First-principles data

[r²SCAN] Au3Ag5 (I-4m2): energy of formation = -0.07 eV/atom
[r2SCAN+SOC] Hf2Pd9Sn (P4/mmm), Hf_{Pd}^{0} (site 4 of 4), supercell size: 24 atoms, reference: pure elements (remark: doubtful: it includes the strain energy of another functional's geometry): defect formation energy = 1.11 eV
[LDA] Cs4KCuO2Se (P4/mmm), Br_{Se}, 1/4 substitution (remark: doubtful: the moment doesn't fit the electron count, so bands are partly filled on this k-mesh): net spin moment of the cell = 0.709 μB, largest spin moment on one atom = 0.053 μB
[PET-OMat-S (machine-learned potential)] TaV3CrRh (Pm): volume = 14.0 Å³/atom
[r2SCAN+rVV10] D03-ordered triiron aluminide, Au_{Fe} (next to 8 Fe), 1/24 substitution: substitution energy = 1.04 eV
[HISS] Sc3Cu (Immm): density of states within about 0.2 eV of the Fermi level = 0.671 states/eV per atom, mean Fermi velocity = 3.852 10⁵ m/s
[r2SCAN+D3(BJ)-ATM] Sc3IrO (R-3c) (remark: doubtful: it includes the strain energy of another functional's geometry): energy of formation = -1.85 eV/atom
[rVV10] PbO (P4/nmm), Er substituting for Pb, 1 in 16: lattice constant a = 4.095 Å, lattice constant c = 4.895 Å, mean distance from the doped site to its 4 nearest neighbours = 2.236 Å, change in volume per atom = -1.279 %
[r²SCAN] alpha-UH2O4: lattice constant a = 4.231 Å, lattice constant b = 10.31 Å, lattice constant c = 6.898 Å; vs measured: a = 4.242, b = 10.302, c = 6.868 Å (single crystal, single-crystal X-ray diffraction, on the paper's own axes)
[HSE] Ca5Ge3H (Fmmm), Bi_{Ge} (9-fold site), 1/12 substitution: substitution energy = -0.68 eV
[r²SCAN] Sc4Nb4Bi3As (Amm2): energy of formation = -0.53 eV/atom
[mBEEF] VMo (Fd-3m), (3 1 1) slab, film thickness 11.0 Å (remark: doubtful: it includes the strain energy of another functional's geometry): surface energy = 3.22 J/m2
[GGA-PBEsol] BeAg2SnSe4 (I-4), Bi_{Se}, 1/16 substitution: calculated gap between filled and empty levels = 0.000 eV
[r2SCAN+D4] Cd3ZnSSe3 (Pm), neutral S vacancy, 32-atom cell, from the pure elements (remark: doubtful: it includes the strain energy of another functional's geometry): defect formation energy = 3.20 eV
[HSE] dilithium peroxide (P42/mnm): lattice constant a = 4.774 Å, lattice constant c = 3.399 Å
[r2SCAN+D3(BJ)] Bi2Sb2S3Se3 (Pmc21), two-dimensional crystal, 1L: hole mass (harmonic mean over directions) = 1.046 m_e
[GGA-PBEsol] Ti3Fe8Al (R3m), neutral Ti vacancy (next to 12 Fe and 4 Ti), 36-atom cell, from the pure elements (remark: doubtful): defect formation energy = 3.71 eV
[r2SCAN0] MgCd2ZnO4 (P1): calculated widest gap near the Fermi level = 2.842 eV, calculated gap between filled and empty levels = 2.842 eV
[MS2] Si7CGe6 (R3), Ga_{Si} (site 3 of 3), 1/14 substitution (remark: doubtful: it includes the strain energy of another functional's geometry): substitution energy = 0.64 eV
[r²SCAN] Mn2Ge, (10-10)-oriented film, about 14 Å thick, with iron in place of the outermost manganese (remark: doubtful): work function = 4.47 eV
[r2SCAN+rVV10] La4PtNi3 (Pmm2): energy of formation = -0.49 eV/atom
[HSE] LaGaAl3 (I4mm), (1 0 0) slab, film thickness 4.3 Å: work function = 4.14 eV
[GGA-PBEsol] NaCNS (Pnma), (110) surface, 9.6 Å film: surface energy = 0.23 J/m2
[vdW-DF3-opt2] Y3CuAl3Ge2 (P31m), V_{Y}^{0}, supercell size: 27 atoms: density of states within about 0.4 eV of the Fermi level = 0.424 states/eV per atom
[HLE17] Sc4AuSe3 (P2/c), (1 1 0) slab, film thickness 9.8 Å: work function = 3.76 eV
[GGA-PBEsol] Cu2I3 (Cc), (0 1 0) slab, film thickness 12.3 Å: work function = 5.62 eV
[r²SCAN] Zr2MoCu, (110)-oriented film, film thickness ~7 Å: calculated band gap = 0.00 eV
[r²SCAN] La2FePdO6 (R-3), (11-20) slab, film thickness 5.6 Å (remark: not the ground state): largest spin moment on one atom = 3.041 μB
[GGA-PBEsol] AgHg2InSeS3 (Cm): volume = 25.5 Å³/atom
[r²SCAN] Hf6PtSn (Pm-3), Ir_{Pt}, 1/4 substitution: substitution energy = 0.51 eV
[HSE06+D3] BiPS (P1): mean distance to the nearest neighbour = 2.290 Å
[PET-MAD-S 1.6 (machine-learned potential)] LuCuAl (P-62m), (10-10) slab, film thickness 18.1 Å: surface energy = 1.74 J/m2